Simulation summary

compound & symmetry & case & method & remark & result & lab value \\
\hline
Cu5SnSb & P4/mmm & - & PET-OMat-S (machine-learned potential) & - & elastic stiffness coefficient c$_{44}$ 35.92 GPa; ν (Hill average) 0.385; longitudinal wave speed c$_L$ in a polycrystal 3.864 km/s; polycrystalline transverse sound velocity 1.669 km/s; Debye temperature from elastic constants 222.2 K & - \\
B$_3$PAsSb & P3m1, no. 156 & -2.25% (0001) biaxial strain, out-of-plane dimension fixed & PBEsol & without LO-TO splitting & highest Γ-point phonon frequency 805 cm^-1 & - \\
ordered Zr$_{0.25}$Ti$_{0.75}$ & Cmcm, no. 63 & - & mBEEF & doubtful: it includes the strain energy of another functional's geometry & E$_f$ 0.05 eV per atom & - \\
hexagonal Ge2Bi2Te5 & P-3m1 & - & LDA & - & mean atomic volume 29.8 Å³/atom & - \\
CoAgNi$_4$Ga$_2$ & I4/mmm, no. 139 & - & r2SCAN & - & theoretical electronic band gap 0.00 eV & - \\
Sc$_2$ZrZn & P4/mmm, no. 123 & - & mBEEF & - & mean density of states in a window of roughly ±0.2 eV centred on E$_F$ 1.001 states/eV per atom & - \\
SrBrI & P4/nmm, no. 129 & - & HSE06 & doubtful: it includes the strain energy of another functional's geometry & E$_f$ -2.14 eV per atom & - \\
CrMn$_2$Ni & Fm$\bar{3}$m, no. 225 & biaxial ε$_∥$ = +3.6%, (001) plane & LDA & doubtful & mean atomic volume 10.8 Å³/atom & - \\
Al$_6$PAs$_4$Sb & P3m1, no. 156 & - & PET-OMAD-S (machine-learned potential) & - & shear modulus (VRH average) 32.56 GPa; Young's modulus E in the Hill approximation 83.96 GPa; elastic stiffness coefficient c$_{11}$ 110.8 GPa; elastic stiffness coefficient c$_{12}$ 48.94 GPa; elastic stiffness coefficient c$_{13}$ 36.40 GPa; elastic stiffness coefficient c$_{33}$ 132.8 GPa & - \\
In$_5$Sb$_3$Se$_3$ & Pmm2, no. 25 & - & LDA & - & mean atomic volume 32.4 Å³/atom & - \\
MgGeAsP & I212121 & - & r2SCAN & - & ε$_s$ 11.3 & - \\
antiperovskite Ca$_3$SnO & Pm$\bar{3}$m, no. 221 & - & GAM & - & mean atomic volume 23.6 Å³/atom & volume = 22.59 Å³/atom (diffraction) \\